First-principles data

Within r²SCAN, monoclinic SBN50 (space group P2/m) is found to have a computed direct gap E<sub>g</sub>,dir of 4.129 eV. In experiments on Ba0.5Sr0.5Nb2O6 (alloy, P4bm), the smallest direct gap is 4.4 eV (photoelectrolysis quantum efficiency).
CrSe (space group F-43m) was studied in GGA-PBE, where its electronic density of states near the Fermi level (within about 0.2 eV) equals 0.694 states/eV per atom, its average electron speed at the Fermi level equals 4.198 10⁵ m/s, its spin polarization near E<sub>F</sub> equals 100 %, its maximum atom-resolved spin moment equals 3.476 μ_B and its relative energy E<sub>rel</sub> vs. the NiAs-type polymorph equals 126.1 meV per atom. As measured, CrSe (P63/mmc) has an ordered moment of 2.9 μB (powder, for Cr, in the basal plane, neutron diffraction).
rhombohedral Li<sub>3</sub>Ni<sub>3</sub>AgO<sub>8</sub> (space group R-3m) ((0001) plane strained biaxially by +1%) was studied in GGA-PBEsol, where its magnetic moment equals 0.19 μB per atom.
tetragonal carbon dioxide (space group P4<sub>2</sub>/mnm) was studied in PW91, where its computed direct gap E<sub>g</sub>,dir equals 0.913 eV.
Within r²SCAN, cubic Pb<sub>2</sub>SnZrO<sub>6</sub> (space group Fm-3m) is found to have a density of 8.578 g cm⁻³, an average nearest-neighbor distance of 2.218 Å, a unit cell dimension a of 8.232 Å and a Sn-site bond length averaged over the 6 nearest neighbours of 2.041 Å.
rhombohedral AuAgI<sub>2</sub> (space group R3m) was studied in PET-OMat-S (machine-learned potential) (remark: without LO-TO splitting), where its top zone-centre optical mode equals 110 cm⁻¹.
orthorhombic MnGeO<sub>4</sub> (space group Cmmm) was studied in PET-OMat-S (machine-learned potential), where its Hill shear modulus equals 65.36 GPa and its E<sub>Hill</sub> equals 176.9 GPa.
CuZn5O6 (space group P3m1) was studied in vdW-DF-C09, where its V/N equals 11.8 A^3/atom.